Simulation summary

Crystal & Space group & Method & Remark & Volume [Å³ per atom] & measured \\
\hline
HfPdSi & Pnma & PET-MAD-S 1.6 (machine-learned potential) & - & 16 & volume 16.05 Å³/atom (diffraction) \\
InP$_{4}$Y$_{3}$ & Pm$\bar{3}$m & SevenNet-0 (machine-learned potential) & - & 23 & - \\
Be$_{10}$CdO$_{12}$Zn & P1 & optB88-vdW & doubtful: the cell isn't fully relaxed & 8 & - \\
ZrTi3O8 & I-42m & DFT-r2SCAN & - & 10 & - \\